r2SCAN+rVV10 gives TlPO4 in Cmcm an energy of formation of -1.81 eV per atom.
In the lab, Au2 Dy1 Si2 (I4/mmm) shows a volume of 18.06 Å³/atom (diffraction). DFT (r2SCAN) predicts that Au2 Dy1 Si2 in I4/mmm has a volume of 18.3 Å³ per atom.
G0W0 from r2SCAN gives Ruddlesden-Popper Ba2SnO4 in I4/mmm a calculated excess of the least direct gap over the band gap by G0W0, before the exciton of 0.38 eV.
DFT (r2SCAN) predicts that Ni1 Pt1 Si2 in P2_1/m has a shear modulus of 86 GPa and a Young's modulus of 225 GPa.
DFT (r2SCAN) predicts that a C16 Ir1 Nb8 Ta7(301) slab in P-1 has a work function of 3.80 eV.
DFT (r2SCAN) gives the (221) surface of Ni3In in Pm-3m a surface energy of 1.64 J/m².
r2SCAN+rVV10 predicts that a Be1 F1 O4 P1 Ra1(010) slab in Cc has a semilocal electron affinity of 0.87 eV and a semilocal ionisation energy of 7.51 eV.
DFT (r2SCAN) predicts that PdCr2O6 in Pnnm has an energy of formation of -1.55 eV per atom.
As measured, Mg2GeO4 (Fd-3m) has a volume of 10.01 Å³/atom (diffraction). r2SCAN+U predicts that Mg2GeO4 in P4122 has a volume of 10.3 Å³ per atom.
hybrid DFT (HSE06) gives Ag3 Na1 Se4 Ti1 in P-43m a calculated least direct gap of 2.59 eV and a calculated band gap with spin-orbit coupling of 2.19 eV.
DFT (r2SCAN) predicts that CrNi3Sb4 in P-3m1 (remark: the magnetic order is undecided) has a largest atomic moment of 3.36 μB, a magnetisation of 0.30 T, a size of the spin polarisation at Fermi level of 12 % and a lead of parallel spins over the best other order of 2 meV per magnetic atom.
DFT (PBEsol) predicts that Ni1 Sc1 Y2 in Pnma has a net moment of 0.00 μB per atom.
r2SCAN+rVV10 gives the (001) surface of U8CuSb8Te7 in I4mm a surface energy of 0.51 J/m².
DFT (r2SCAN) gives TbPO4 in P21/c (remark: 4f moments left out) a net moment of 0.00 μB per atom.
DFT (r2SCAN) gives Fe3 Ga3 Mn2 in Pmmm a volume of 12.9 Å³ per atom.
an estimate of Ce³⁺'s light (r2SCAN+U ΔSCF and a learned potential's force constants) gives SrSbF5 in Pbcm an estimated Stokes shift of Ce³⁺ of 0.27 eV and an estimated width of each of Ce³⁺'s two emission bands at 300 K of 202 meV.